PBEsol+D3 run on GaAlSb2 (#160) (remark: doubtful: it includes the strain energy of another functional's geometry) finished: energy of formation = -0.11 eV/atom
GGA-PBEsol run on Ti2Ga (#194), (10-10) surface plane, 7.8 Å thin film finished: density of states within about 0.2 eV of the Fermi level = 1.607 states/eV per atom
GGA-PBEsol run on monoclinic NaOH (P21/m), (010) surface, 5.1 Å film finished: theoretical band gap = 2.51 eV
r2SCAN+D3(BJ) run on NbMoSSe3 (P3m1), P substituting for S (next to 3 Nb), 1 in 6 finished: substitution energy = 2.02 eV
PET-OMat-S (machine-learned potential) run on InAlN2 (#156), substitutional Sn impurity at the Al site (SnAl), +1.6% biaxial strain in the (0001) plane (indexed on the ordered cell), 1 in 9 finished: substitution energy = 3.00 eV
GGA-PBE run on HfZrS3Se (#156) finished: theoretical widest gap near the Fermi level = 0.409 eV, theoretical gap between filled and empty levels = 0.409 eV
r2SCAN+rVV10 run on MgCdZn8Se10 (#6) finished: hole mass (harmonic mean over directions) = 0.339 m_e
GGA-PBE run on lithium nickel dioxide (LiNiO2) (#12), (100) surface plane, 7.2 Å thin film finished: theoretical band gap = 0.00 eV; vs measured: bulk LiNiO2 (R-3m): band gap = 0.4 eV (powder)
r²SCAN run on CdSbS2Br (#12), substitutional Na impurity at the Cd site (NaCd) (next to 4 Br and 2 S), 1 out of 6 finished: substitution energy = 0.15 eV
GGA-PBE run on TiTaSi4 (#38) finished: volume = 14.7 Å³/atom
GGA-PBEsol run on cubic barium difluoride (#225), (111) surface plane, 7.2 Å thin film finished: ionization energy = 7.24 eV
GGA-PBE run on wurtzite MgO (P63mc) finished: theoretical band gap = 3.41 eV; vs measured: MgO (cubic, Fm-3m): band gap = 7.5 eV
GGA-PBEsol run on Ga4Ta3NbO16 (#121) finished: density = 6.652 g/cm³, mean distance to the nearest neighbour = 1.965 Å, lattice constant a = 5.399 Å, lattice constant c = 20.05 Å, mean distance from Nb to its 6 nearest neighbours = 1.972 Å, mean distance from Ta to its 6 nearest neighbours = 1.972 Å
LDA run on carbon (C) (#227), (110) surface plane, H-passivated thin film, t = 5.0 Å finished: electron affinity = 0.82 eV
GGA-PBE run on Ga3AlN2As2 (#156), substitutional Sn impurity at the Al site (SnAl), 1 out of 4 finished: lattice constant a = 3.668 Å, lattice constant c = 12.17 Å, mean distance from the doped site to its nearest neighbour = 2.142 Å, change in volume per atom = 2.724 %
GGA-PBE run on BeZnSe2 (#156), substitutional Br impurity at the Se site (BrSe) (next to 3 Be and 1 Zn), 1 out of 18 finished: lattice constant a = 3.874 Å, lattice constant c = 6.418 Å, mean distance from the doped site to its 4 nearest neighbours = 2.633 Å, change in volume per atom = 1.918 %
PBE+D3(BJ) run on cubic perovskite caesium calcium fluoride (#221), neutral interstitial O atom (O_i), 35-atom supercell finished: theoretical gap between filled and empty levels = 2.920 eV
GGA-PBEsol run on zinc-blende AlP (F-43m), neutral Al-on-P antisite, 32-atom cell finished: net spin moment of the cell = 2 μB, largest spin moment on one atom = 0.202 μB
PBE+U+D3 run on Mg3Zn2O5 (#166), substitutional Cu impurity at the Mg site (CuMg) (site 1 of 2), 1 out of 12 finished: net spin moment of the cell = 1 μB, largest spin moment on one atom = 0.541 μB
PBE+D3(BJ) run on InGa3Se2S2 (#156), substitutional Sn impurity at the Ga site (SnGa) (next to 1 Ga and 3 Se), 1 out of 12 finished: lattice constant a = 3.777 Å, lattice constant c = 15.77 Å, mean distance from the doped site to its 4 nearest neighbours = 2.641 Å, change in volume per atom = 1.233 %
WC run on MoNi, (001) film, approximately 11 Å in thickness, {001}-oriented with respect to the parent tetragonal axes finished: density of states within about 0.2 eV of the Fermi level = 1.582 states/eV per atom
GGA-PBEsol run on In3Al2GaAs3Sb3 (#157) finished: density of states within about 0.4 eV of the Fermi level = 0.108 states/eV per atom, energy of mixing from InGaAsSb and InAlAsSb in the P3m1 structure = 1.441 meV/atom
PBE0@PBE run on HfZr2Se6 (#162) finished: theoretical band gap = 1.56 eV
GGA-PBE run on GaAl5N6 (Cm), C substituting for N (site 2 of 6), 1 in 18 finished: substitution energy = 4.35 eV
PBE0@PBE run on NaLuS2 (R-3m), neutral S vacancy, 28-atom cell finished: theoretical widest gap near the Fermi level = 2.240 eV, theoretical gap between filled and empty levels = 1.861 eV
PBE+D3(BJ) run on InGaSe2 (#160), sheet, 2L (remark: doubtful) finished: electron affinity = 4.36 eV
GGA-PBE run on CdCuS2 (#156), (11-20) surface plane, 7.6 Å thin film finished: density of states within about 0.2 eV of the Fermi level = 0.518 states/eV per atom
PET-OMat-S (machine-learned potential) run on Ru2CoPtAl4 (#123) finished: energy of formation = -0.75 eV/atom
GGA-PBEsol run on Ta5NbN6 (P-62m), (10-10) surface, 13.5 Å film finished: work function = 4.67 eV
GGA-PBE run on rock salt scandium monoarsenide (#225), neutral interstitial Li atom (Li_i), 32-atom simulation cell, Sc-rich chemical potentials finished: defect formation energy = 0.54 eV
GGA-PBE run on NaCuAs (#194) finished: lattice constant a = 4.056 Å, lattice constant c = 8.937 Å
GGA-PBE run on BaMnCoAs2 (#119) (remark: doubtful) finished: net moment = 0.37 μB/atom